DFT results

Calculations on B3 beryllium telluride with GLLB-SC yield a computed band gap of 3.07 eV. Experiment gives it a band gap of 2.8 eV (zinc blende, 300 K, indirect, optical reflection).
Calculations on rutile zinc difluoride (P4_2/mnm) (under biaxial strain of +3% in the (001) plane) with GW (G0W0 from PBE) yield a computed band gap of 7.03 eV. As measured, unstrained ZnF2 (P42/mnm) has a band gap of 7.0 eV.
With optB88-vdW, we obtain for rhombohedral AgBiS2 (silver bismuth disulfide) (R-3m) (lattice parameters set to KBiS2 values) a computed band gap of 0.75 eV. Experimentally, unstrained AgBiS2 (alloy, Fm-3m) has a band gap of 0.98 eV (295 K, UV-Vis-NIR absorption).
Calculations on IrRh3 (Pm-3m) with DFT-PBEsol yield a computed band gap of 0.00 eV.
With HSE06@PBE, we obtain for cubic Sr4S3O (Pm-3m) a computed band gap of 3.60 eV.
Calculations on fluorite-type PtSn2 with SCAN yield a computed band gap of 0.00 eV.
Calculations on trigonal InGaAlN3 (P3m1) (under biaxial strain of -2.4% in the (0001) plane) with DFT-PBEsol yield a computed band gap of 0.71 eV.
With DFT (LDA), we obtain for rhombohedral ordered Cd0.5Mg0.5Se (R3m) a computed band gap of 1.21 eV.
Calculations on tetragonal SiO2 (silicon dioxide) (I4_1/amd) with GW (G0W0 from PBE) yield a computed band gap of 9.12 eV. Measurements on SiO2 (phase not stated) find a band gap of 9.0 eV (indirect).
With GW (G0W0 from PBE), we obtain for trigonal ordered Ga0.5In0.5N (P3m1) a computed band gap of 0.99 eV. Experiment gives Ga0.5In0.5N (alloy, wurtzite, P63mc) a band gap of 1.75 eV (film, 295 K, optical absorption).
Calculations on half-Heusler VFeSb (under an applied pressure of 6 GPa) with GW (G0W0 from PBE) yield a computed band gap of 0.49 eV.
Calculations on hexagonal Na3As (sodium arsenide) (P6_3/mmc) with HSE06@PBE yield a computed band gap of 0.76 eV.
With PBE0, we obtain for tetragonal ordered HgTe0.5Se0.5 (P-4m2) a computed band gap of 0.00 eV.
Calculations on zinc-blende ZnSe (F-43m) (-2.4% biaxial strain parallel to (001), zero out-of-plane strain) with HSE06@PBE yield a computed band gap of 2.60 eV. When unstrained ZnSe (zincblende, F-43m) is measured, the band gap is 2.7 eV (298 K).
Calculations on ferroelectric lithium tantalate with DFT (LDA) yield a computed band gap of 3.70 eV. In experiments on it, the band gap is 4.71 eV (UV absorption edge).
With revPBE, we obtain for B11 TiAu a computed band gap of 0.00 eV.